Simulation summary

Within SevenNet-l3i5 (machine-learned potential), the calcium bismuth tantalum oxide Ca2BiTaO6 (P2_1/c) is found to have a V/N of 14.2 Å³ per atom. CoPt2Fe (I-4m2) was studied in EAM (force field), where its V/N equals 12.8 Å³ per atom. Within MACE-MPA-0 (machine-learned potential), the hafnium zirconium niobium oxide HfZr2NbO8 (I-4) is found to have a V/N of 11.5 Å³ per atom. As measured, Ti (P63/mmc) has a volume of 17.66 Å³/atom (diffraction). alpha-Ti (P63/mmc) was studied in LDA, where its V/N equals 16.1 Å³ per atom.